Calculated properties

Task: estimate the DFT (LDA) result for tetragonal AgIn2Bi (space group #123).
Answer: mean atomic volume 23.4 Å³ per atom

Q: What does PET-OMAD-S (machine-learned potential) give for orthorhombic PbCdSTe (space group #59)?
A: The mean atomic volume is 26.1 Å³ per atom.

In experiments on HfGeO4 (I41/a), the volume is 10.34 Å³/atom (diffraction).
Task: estimate the DFT-PBE result for orthorhombic HfGeO4 (space group #65).
Answer: mean atomic volume 11.4 Å³ per atom

Task: estimate the PET-OMat-S (machine-learned potential) result for rhombohedral GaScO3 (space group #148) (uniaxially strained by +1.5% along [11-20]).
Answer: mean atomic volume 11.1 Å³ per atom

Q: What does PET-OMAD-S (machine-learned potential) give for CuPt-ordered GaP0.5As0.5 (uniaxially strained by -1% along [11-20])?
A: The mean atomic volume is 21.3 Å³ per atom.

Task: estimate the DFT-PBE result for tetragonal Ge2Si (space group #139).
Answer: mean atomic volume 18.7 Å³ per atom

Q: What does CHGNet 0.3.0 (machine-learned potential) give for tetragonal LiMg6GaO8 (space group #123) (uniaxially strained by -1% along [110])?
A: The mean atomic volume is 9.5 Å³ per atom.

Q: What does PET-MAD-S 1.6 (machine-learned potential) give for rhombohedral Sc4Te2Se (space group #166)?
A: The mean atomic volume is 24.5 Å³ per atom.

Q: What does EAM (force field) give for monoclinic Pt5AgCu3Al3 (space group #10) (under biaxial strain of -3% in the (100) plane) (remark: doubtful: it relaxed to a cell whose proportions differ from the given one's by over 8%)?
A: The mean atomic volume is 13.8 Å³ per atom.

Experimentally, NiMn (Pm-3m) has a volume of 13.23 Å³/atom (diffraction).
Q: What does DFT (LDA) give for beta-NiMn?
A: The mean atomic volume is 11.3 Å³ per atom.

Task: estimate the DFT-PBE result for ZrNb3Mo2N6 (space group P3m1) (-1.2% biaxial strain in the (0001) plane).
Answer: mean atomic volume 10.7 Å³ per atom

Task: estimate the MACE-MPA-0 (machine-learned potential) result for CoRh4Al5 (space group P4/m) (at 5 GPa).
Answer: mean atomic volume 12.9 Å³ per atom

Q: What does DFT-PBEsol give for tetragonal LiAgO (space group #123)?
A: The mean atomic volume is 11.7 Å³ per atom.

Q: What does DFT-PBEsol give for orthorhombic TiHf2VSi4 (space group #47)?
A: The mean atomic volume is 15.2 Å³ per atom.

Task: estimate the DFT-PBEsol result for trigonal In2GaPAs2 (space group #156).
Answer: mean atomic volume 25.4 Å³ per atom

Q: What does SevenNet-0 (machine-learned potential) give for orthorhombic Ca2In2O5 (space group #46)?
A: The mean atomic volume is 14.6 Å³ per atom.

In the lab, unstrained SnO (P4/nmm) shows a volume of 17.48 Å³/atom (diffraction).
Q: What does r2SCAN+D3(BJ) give for tetragonal SnO (under biaxial strain of +2.4% in the (001) plane)?
A: The mean atomic volume is 17.7 Å³ per atom.

Task: estimate the DFT-r2SCAN result for rhombohedral Cu3SbTe4 (space group #160) (at 1.5 GPa).
Answer: mean atomic volume 27.2 Å³ per atom

Task: estimate the MACE-MPA-0 (machine-learned potential) result for rhombohedral Fe3PtNi4 (space group #166) (under biaxial strain of +0.75% in the (0001) plane).
Answer: mean atomic volume 12.2 Å³ per atom

Task: estimate the MACE-MPA-0 (machine-learned potential) result for tetragonal In2AlNSb2 (space group #119) (under biaxial strain of -1% in the (001) plane).
Answer: mean atomic volume 25.9 Å³ per atom

Q: What does DFT-r2SCAN give for Sn4SeTe3 (space group P4/mmm) (-4.5% biaxial strain in the (001) plane)?
A: The mean atomic volume is 28.4 Å³ per atom.

Experiment gives unstrained RuB2 (Pmmn) a volume of 8.97 Å³/atom (diffraction).
Q: What does r2SCAN+rVV10 give for orthorhombic RuB2 (under biaxial strain of +1.6% in the (001) plane)?
A: The mean atomic volume is 9.2 Å³ per atom.

Task: estimate the DFT-PBE result for orthorhombic ScGaAlN3 (space group #65).
Answer: mean atomic volume 10.1 Å³ per atom

Q: What does DFT-PBEsol give for cubic K2TeBrF6 (space group #225)?
A: The mean atomic volume is 23.5 Å³ per atom.

Task: estimate the DFT-PBEsol result for Cu3GaN (space group Pm-3m).
Answer: mean atomic volume 12.0 Å³ per atom

Q: What does PET-MAD-S 1.6 (machine-learned potential) give for tetragonal NiWNb2Mo4 (space group #123) (under biaxial strain of +1.5% in the (001) plane)?
A: The mean atomic volume is 15.9 Å³ per atom.

Q: What does PET-MAD-S 1.6 (machine-learned potential) give for rhombohedral KRbSn2O3 (space group #166) (under biaxial strain of +0.8% in the (0001) plane)?
A: The mean atomic volume is 22.9 Å³ per atom.

Q: What does PET-MAD-S 1.6 (machine-learned potential) give for NaSr2CBr (space group P4mm)?
A: The mean atomic volume is 29.6 Å³ per atom.

Task: estimate the PET-OMAD-S (machine-learned potential) result for rhombohedral B2NP (space group #160) (under biaxial strain of -0.75% in the (0001) plane).
Answer: mean atomic volume 8.6 Å³ per atom

Task: estimate the DFT-PBEsol result for tetragonal Ge5Sn (space group #119) (uniaxially strained by +0.75% along [001]).
Answer: mean atomic volume 24.9 Å³ per atom

Q: What does MACE-MPA-0 (machine-learned potential) give for hexagonal InAlO3 (space group #194) (under biaxial strain of +2% in the (0001) plane)?
A: The mean atomic volume is 11.5 Å³ per atom.

Q: What does DFT-PBE give for cubic Eu3FeO (space group #221) (under biaxial strain of -1% in the (110) plane)?
A: The mean atomic volume is 23.8 Å³ per atom.